Calculated properties

PET-OMat-S (machine-learned potential) predicts that an isolated sheet of MgFeClBr3 (+4% uniaxial strain in its plane, at right angles to a shortest lattice vector, other dimensions held) has an energy relative to the unstrained structure of 6.409 meV atom⁻¹ and a σ2D (uniaxial, tensile positive) of 1.184 N/m.
PET-OMat-S (machine-learned potential) gives InGaSeTe [R3m] (remark: doubtful: it includes the strain energy of another functional's geometry) an E_f of -0.38 eV per atom.
PET-MAD-S 1.6 (machine-learned potential) gives SrMgF4 [R-3m] an E_f of -3.90 eV per atom.
GGA-PBEsol gives Ni2CuAl3 [Pm] (-0.75% biaxial strain in the (100) plane) a DOS within ~0.2 eV of EF of 0.431 states/eV per atom, an energy relative to the unstrained structure of 0.860 meV atom⁻¹ and a mean in-plane stress (negative in compression) of -1.259 GPa.
GGA-PBEsol predicts that ZrSnGe4Si2O16 [Cm] has a direction-averaged hole mass mh (harmonic mean) of 1.455 mₑ.
MACE-MPA-0+D3(BJ) (machine-learned potential) gives andalusite (Al2SiO5) (+3% uniaxial strain along [001]) a mean atomic volume of 11.0 Å³ per atom. Measurements on unstrained Al2SiO5 (Pnnm) find a volume of 10.70 Å³/atom (298 K, diffraction).
GGA-PBEsol gives an isolated sheet of Mo2SeTe3 (+1% uniaxial strain along a shortest lattice vector, other dimensions held) (remark: doubtful) an ionization potential of 5.16 eV.
PET-OMAD-S (machine-learned potential) gives PbSiGe2 [Pmm2] (+4.5% uniaxial strain along [100]) a mean atomic volume of 26.5 Å³ per atom.